Simulation summary

Q: What does HISS give for a Br(S) center (site 2 of 3) in NaAlP₂S₆ [Fdd2, No. 43] (sublattice concentration 1/24)?
A: The calculated largest gap near EF is 1.799 eV, the calculated E_gap (HOMO-LUMO) is 1.799 eV, the net spin magnetisation per cell is 1 μ_B and the highest spin moment of any atom is 0.253 μ_B.

Q: What does HSE12s give for Sc₅AlN₆ [Pmmm, No. 47]?
A: The calculated largest gap near EF is 1.327 eV and the calculated E_gap (HOMO-LUMO) is 1.327 eV.

Task: estimate the DFT (LDA) result for a Pb(Li) center (site 2 of 3) in Li₃NbO₄ [P2/c, No. 13] (sublattice concentration 1/12) (remark: doubtful).
Answer: calculated largest gap near EF 1.392 eV

Q: What does WC give for a P(N) center in BaLaNO [Pmc2₁, No. 26] (P doping level: 12.5%)?
A: The calculated largest gap near EF is 1.212 eV and the calculated E_gap (HOMO-LUMO) is 1.212 eV.

Q: What does vdW-DF2 give for O substituting for F (site 2 of 5) in BaAgF5 [P-1] (1 in 20) (remark: doubtful: the result may have an error that comes from the set-up or the analysis)?
A: The calculated largest gap near EF is 0.808 eV.

Q: What does DFT-HSE06 give for a neutral Hᵢ center in BPSe₄ [I4̄, No. 82] (supercell size: 30 atoms) (remark: doubtful)?
A: The calculated largest gap near EF is 0.929 eV.

Q: What does HSEsol give for a Te(I) center (1-fold site) in RbC₂N₂I₃ [Pmmn, No. 59] (sublattice concentration 1/12)?
A: The calculated largest gap near EF is 2.316 eV, the calculated E_gap (HOMO-LUMO) is 1.306 eV, the net spin magnetisation per cell is 1 μ_B and the highest spin moment of any atom is 0.199 μ_B.

Q: What does GAM give for a Bi(Nb) center in KNbO₃ [Pm, No. 6] (sublattice concentration 1/6)?
A: The calculated largest gap near EF is 1.377 eV and the calculated E_gap (HOMO-LUMO) is 1.377 eV.

Q: What does r2SCAN+D3(BJ)-ATM give for an As(Se) center (next to 4 La and 1 Se) in LaSe₂ [C2/m, No. 12] (sublattice concentration 1/16)?
A: The calculated largest gap near EF is 0.922 eV and the calculated E_gap (HOMO-LUMO) is 0.105 eV.
In the lab, LaSe2 (P21/c) shows a band gap of 1.06 eV (film, optical transmission).

Task: estimate the DFT-HSE06 result for a neutral V(O) center (site 1 of 3) in NaBiHf₂O₆ [Imm2, No. 44] (supercell size: 30 atoms).
Answer: calculated largest gap near EF 1.869 eV and calculated E_gap (HOMO-LUMO) 0.000 eV

Task: estimate the DFT (LDA) result for K₄AuCl₃ [Pm3̄m, No. 221].
Answer: calculated largest gap near EF 3.634 eV and calculated E_gap (HOMO-LUMO) 3.634 eV

Q: What does DFT (LDA) give for a Cu(Be) center (site 2 of 2) in BeP₂ [C2/c, No. 15] (sublattice concentration 1/8)?
A: The calculated largest gap near EF is 0.321 eV and the calculated E_gap (HOMO-LUMO) is 0.000 eV.